Calculated properties

GGA-PBEsol predicts that monoclinic ordered Cd$_{0.2}$Zn$_{0.8}$Te (#8) has a volume of 29.1 Å³/atom. r²SCAN predicts that orthorhombic SnCa$_{2}$S$_{2}$O$_{2}$ (#55) has a volume of 18.1 Å³/atom. GFN1-xTB (tight binding) predicts that monoclinic Ge$_{2}$Si$_{7}$C$_{3}$ (#8) has a volume of 16.5 Å³/atom. optPBE-vdW gives monoclinic NbTiS$_{4}$ (#10) a volume of 20.0 Å³/atom. PET-OMat-S (machine-learned potential) predicts that cubic Zn$_{4}$Ni$_{4}$Co$_{4}$Zr$_{3}$Hf (#215) has a volume of 14.0 Å³/atom. r²SCAN gives CaNi3Ag2 (Cmmm) a volume of 16.0 Å³/atom. HISS gives orthorhombic Zn$_{6}$S$_{5}$Se (#21) a volume of 20.1 Å³/atom. r2SCAN+rVV10 predicts that orthorhombic RhCr (#65) has a volume of 12.5 Å³/atom. PET-MAD-S 1.6 (machine-learned potential) gives triclinic Pb$_{2}$K$_{3}$Cl$_{8}$ (#2) a volume of 38.2 Å³/atom. r²SCAN predicts that monoclinic SnCr$_{2}$Ag$_{2}$S$_{6}$ (#12) has a volume of 22.3 Å³/atom. PET-OMAD-S (machine-learned potential) gives tetragonal Ir$_{2}$TaZr (#123) a volume of 16.4 Å³/atom. r²SCAN predicts that monoclinic Pb$_{4}$Cs$_{4}$I$_{7}$Cl$_{5}$ (#6) has a volume of 42.4 Å³/atom. r²SCAN gives monoclinic PdNi$_{3}$Sr$_{4}$Se$_{8}$ (#12) a volume of 25.0 Å³/atom. DFT-LDA gives monoclinic GaAlGe$_{2}$Se$_{2}$ (#10) a volume of 23.4 Å³/atom. BEEF-vdW predicts that monoclinic RhPdCaGeP (#5) has a volume of 17.8 Å³/atom. GGA-PBEsol predicts that NiSbO4 (I41md) has a volume of 10.5 Å³/atom. r²SCAN gives monoclinic Sn$_{2}$Cs$_{4}$BrCl$_{3}$I$_{4}$ (#12) a volume of 43.9 Å³/atom. r2SCAN+rVV10 predicts that tetragonal Zn$_{4}$Cu$_{5}$Ag (#123) has a volume of 12.6 Å³/atom. GGA-PBEsol predicts that V2Ni3 (Cmcm) has a volume of 11.3 Å³/atom. MACE-MPA-0 (machine-learned potential) gives tetragonal ZnAu$_{3}$Y$_{4}$ (#123) a volume of 23.4 Å³/atom. PET-OMat-S (machine-learned potential) gives monoclinic SnK$_{2}$Br$_{4}$ (#12) a volume of 37.2 Å³/atom. r²SCAN predicts that monoclinic Sc$_{4}$GeTe$_{4}$ (#12) has a volume of 27.0 Å³/atom. HSE gives monoclinic GaCu$_{3}$Ta$_{2}$ (#10) a volume of 14.7 Å³/atom. GGA-PBEsol predicts that triclinic Al$_{2}$MgS$_{2}$Se$_{2}$ (#1) has a volume of 23.4 Å³/atom. r2SCAN+rVV10 predicts that hexagonal Ni$_{3}$V (#194) has a volume of 10.8 Å³/atom. Experiment gives Ni3V (I4/mmm) a volume of 11.14 Å³/atom (diffraction). HSE predicts that trigonal Rb$_{5}$KAsBi (#156) has a volume of 47.1 Å³/atom. r2SCAN+D3(BJ) predicts that monoclinic TiZrHf$_{2}$Te$_{8}$ (#12) has a volume of 29.9 Å³/atom. GGA-PBEsol predicts that tetragonal Zn$_{6}$AuAg$_{3}$Rh$_{2}$ (#107) has a volume of 14.5 Å³/atom. MACE-MPA-0 (machine-learned potential) predicts that tetragonal Au$_{4}$Ta (#87) has a volume of 17.5 Å³/atom. r2SCAN+D3(BJ)-ATM predicts that Sr2MgBi2 (Cmc21) has a volume of 35.3 Å³/atom. MEAM (force field) predicts that MnFe8 (I4/mmm) has a volume of 11.8 Å³/atom. GGA-PBEsol gives rhombohedral Fe$_{3}$Ge$_{2}$ (#166) a volume of 12.9 Å³/atom.